{"compound": "Mo₂Zn₃O₉", "space_group": "P2₁/m, no. 11", "method": "HSE06", "calculated min. direct gap [eV]": 4.87, "calculated band gap with SOC [eV]": 4.80, "ρ_calc [g/cm3]": 4.20, "energy relative to competing phases [meV atom⁻¹]": -2}
{"compound": "Sn₂HgMgP₄", "space_group": "I4̄, no. 82", "method": "HSE06", "calculated min. direct gap [eV]": 1.35, "calculated band gap with SOC [eV]": 1.32}
{"compound": "YBO2Se", "space_group": "Cmc21", "experiment": "band gap 3.45 eV (optical)", "method": "HSE06", "calculated min. direct gap [eV]": 3.85, "calculated band gap with SOC [eV]": 3.28, "ρ_calc [g/cm3]": 3.59, "energy relative to competing phases [meV atom⁻¹]": -12}
{"compound": "Sc₂CdTe₄", "space_group": "Fd3̄m, no. 227", "method": "HSE06", "calculated min. direct gap [eV]": 0.53, "calculated band gap with SOC [eV]": 0.21}
{"compound": "BeB₂C₂", "space_group": "Pmmn, no. 59", "method": "HSE06", "calculated min. direct gap [eV]": 1.65}
{"compound": "Mn₂Te₃O₈", "space_group": "C2/c, no. 15", "method": "HSE06", "calculated min. direct gap [eV]": 3.65}
{"compound": "spinel SnInCuS₄", "space_group": "Imma, no. 74", "experiment": "SnInCuS4 (I-4): band gap 1.4 eV (nanostructure, UV-vis absorption); SnInCuS4 (alloy, Fd-3m): band gap 1.58 eV (80 K, photoluminescence)", "method": "HSE06", "calculated min. direct gap [eV]": 1.53, "calculated band gap with SOC [eV]": 1.33}
{"compound": "LuAsO4", "space_group": "I41/amd", "method": "HSE06", "calculated min. direct gap [eV]": 6.03, "calculated band gap with SOC [eV]": 6.03, "ρ_calc [g/cm3]": 6.86, "energy relative to competing phases [meV atom⁻¹]": -185}
{"compound": "Ca₃Na₂Si₃O₁₀", "space_group": "C2/c, no. 15", "method": "HSE06", "calculated min. direct gap [eV]": 6.32}
{"compound": "CdCu₂SiTeS₃", "space_group": "Cm, no. 8", "method": "HSE06", "calculated min. direct gap [eV]": 1.84, "ρ_calc [g/cm3]": 4.76, "energy relative to competing phases [meV atom⁻¹]": 47}
{"compound": "CsK2Ho(PO4)2", "space_group": "P-3m1", "method": "HSE06", "remark": "4f levels left out", "calculated min. direct gap [eV]": 7.08}
{"compound": "WGa₂₀Sc₁₁O₄₈", "space_group": "F222, no. 22", "method": "HSE06", "calculated min. direct gap [eV]": 1.27}
{"compound": "NiTaCs₂Te₄", "space_group": "C2/c, no. 15", "method": "HSE06", "calculated min. direct gap [eV]": 1.98, "calculated band gap with SOC [eV]": 1.95}
{"compound": "ZnGaAsS", "space_group": "R3m", "method": "PBEsol", "calculated min. direct gap [eV]": 0.89}
{"compound": "ordered Mg₀.₂Hg₀.₈Te", "space_group": "I4̄, no. 82", "method": "HSE06", "calculated min. direct gap [eV]": 0.58, "calculated band gap with SOC [eV]": 0.28}
{"compound": "Rb3Bi2I6Br3", "space_group": "P21/c", "method": "HSE06", "calculated min. direct gap [eV]": 3.07}